First-principles data

[DFT-PBE] SbNbO₄ [Cmmm] (remark: doubtful: the gap is so narrow that the bands may be inverted): effective mass of electrons = 0.21 m_0
[DFT-PBEsol] tantalum monocarbide [P6₃/mmc], initially NiAs-type: density ρ = 13.88 g/cm^3, nearest-neighbor distance averaged over all atoms = 2.264 angstrom, length of lattice vector a = 3.106 angstrom, length of lattice vector c = 5.526 angstrom, minimum pair distance r_min around Ta sites = 2.264 angstrom; vs experiment: TaC (Fm-3m): density = 14.1 g/cm³
[B3PW91] CuAlBi₂P₂ [C2] (remark: doubtful: the run may have ended in a false, metastable or unconverged electronic or spin state): computed bandgap = 0.00 eV
[DFT-PBE] MoCoCu2 [Amm2]: net magnetization = 0.11 Bohr magnetons per atom
[LDA+SOC] niobium metal: D(E) averaged from about 0.2 eV below to about 0.2 eV above E_F = 1.541 states/eV per atom, ⟨v_F⟩ = 5.511 10⁵ m/s
[DFT-PBE] L12 Pd₃Fe: D(E) averaged from about 0.2 eV below to about 0.2 eV above E_F = 0.872 states/eV per atom, ⟨v_F⟩ = 3.019 10⁵ m/s, spin polarization P close to the Fermi level = -48.40 %, G_H = 67.23 GPa, Hill-averaged Young's modulus = 178.1 GPa, second-order elastic constant C11 = 225.2 GPa; vs experiment: C11 = 206 GPa (L12 ordered (Cu3Au type), 80 K)
[HSE06@PBE] Ga2Se3 [P6122]: computed lowest direct bandgap = 2.084 eV; vs experiment: Ga2Se3 (α, sphalerite, F-43m): smallest direct gap = 2.1 eV
[DFT-PBEsol] CuMnSb [I4̄m2], -3% uniaxial deformation along [100]: computed bandgap = 0.00 eV; vs experiment: unstrained CuMnSb (F-43m): band gap = 0 eV (a metal, no gap)
[LAK] BaLaZn₂Ge₂ [P6̄m2] (remark: doubtful: it includes the strain energy of another functional's geometry): enthalpy of formation = -0.62 eV atom⁻¹
[MACE-MPA-0 (machine-learned potential)] Pd₂HgNiO₄ [C2/m]: mean atomic volume = 14.2 Å^3/atom
[DFT-r2SCAN] KCuH₂O₂ [C2], pressure: 5 GPa (remark: doubtful): hole effective mass m_h* harmonically averaged over directions = 3.303 m_0
[DFT-PBEsol] SnGe₅S₆ [Pm]: enthalpy of formation = -0.31 eV atom⁻¹
[MACE-MPA-0 (machine-learned potential)] Y2HfTiO7 [Cm]: G_H = 35.77 GPa, Hill-averaged Young's modulus = 97.15 GPa, Poisson's ratio ν_H in the Hill approximation = 0.358, longitudinal acoustic velocity (polycrystalline average) = 5.749 km/s, transverse sound velocity v_t of the polycrystalline aggregate = 2.705 km/s, elastic Debye temperature θ_D = 360.2 K
[DFT (LDA)] HfTi3Si4 [Pmmm]: D(E) averaged from about 0.2 eV below to about 0.2 eV above E_F = 0.569 states/eV per atom
[DFT-r2SCAN] tin carbide [P6̄m2] (remark: doubtful: it includes the strain energy of another functional's geometry): total-energy difference E − E_Imm2 = 590.4 meV per atom
[PET-MAD-S 1.6+D3(BJ) (machine-learned potential)] YLuO3 [R3c], +1.5% uniaxial strain along [11-20]: mean atomic volume = 14.0 Å^3/atom
[PET-OMAD-S (machine-learned potential)] wurtzite ZnS [P63mc], +2.4% uniaxial strain along [11-20], other dimensions held: strain energy per atom = 4.020 meV per atom, applied uniaxial stress (σ > 0 for tension) = 2.756 GPa
[GFN1-xTB (tight binding)] titania [P3₂21], -2.4% (112̄0) biaxial strain (remark: doubtful): hole effective mass m_h* harmonically averaged over directions = 3.472 m_0; vs experiment: unstrained TiO2 (anatase, I41/amd): hole mass = 0.8 m_e (298 K)
[DFT (LDA)] cadmium metastannate [C2/m], biaxially strained by +2% in the (001) plane, cell otherwise fixed (remark: doubtful): strain energy per atom = 9.185 meV per atom
[MACE-MPA-0 (machine-learned potential)] Ga3P2As [P3m1]: mean atomic volume = 21.8 Å^3/atom
[PBE+D3] MgZnO₂ [R3̄m], +2.4% (0001) biaxial strain (remark: doubtful; without LO-TO splitting): maximum zone-center phonon frequency (no LO-TO splitting) = 509 cm^-1
[DFT-PBEsol] KCuH₃ [I4/mcm]: length of lattice vector a = 5.660 angstrom, length of lattice vector c = 6.947 angstrom, density ρ = 3.154 g/cm^3, min. K–1NN distance = 2.684 angstrom, first-shell K bond distance (max.) = 2.830 angstrom
[DFT-PBEsol] Mg₂ZnO₃ [Pmmm], pressure: 4.5 GPa: low-frequency dielectric constant = 12.5
[MACE-MPA-0+D3(BJ) (machine-learned potential)] Hf₂Zr₂S₃Se₅ [P3m1], biaxially strained by +3% in the (0001) plane, cell otherwise fixed: strain energy per atom = 17.52 meV per atom, average in-plane stress (tensile positive) = 3.743 GPa
[DFT-PBE] Ti₃C₂ [R3m], +3% (0001) biaxial strain: strain along the (0001) plane normal = -1.547 %
[revPBE] NbZr₂W₃N₆ [P3m1]: D(E) averaged from about 0.4 eV below to about 0.4 eV above E_F = 0.476 states/eV per atom
[DFT-r2SCAN] TaNbAs₂ [Pmm2]: enthalpy of formation = -0.71 eV atom⁻¹
[DFT-PBEsol] TaTiCN [R3m]: enthalpy of formation = -1.23 eV atom⁻¹
[DFT-HSE06] SnGeSe₂, sheet, +1.5% in-plane biaxial strain: CBM depth below vacuum = 3.78 eV
[DFT-PBEsol] W₂Mo₂S₅Se₃, sheet, +1.2% in-plane uniaxial strain perpendicular to the shortest lattice vector: hole effective mass m_h* harmonically averaged over directions = 0.521 m_0, strain energy per atom = 1.595 meV per atom, uniaxial stress as force per unit width (positive for tension) = 1.526 N/m
[PET-MAD-S 1.6 (machine-learned potential)] TiTa₅Al₂C₄ [P3m1]: enthalpy of formation = -0.72 eV atom⁻¹
[DFT-PBE] In₃Ga₂As₅ [Cm]: min. As–1NN distance = 2.488 angstrom, first-shell As bond distance (max.) = 2.687 angstrom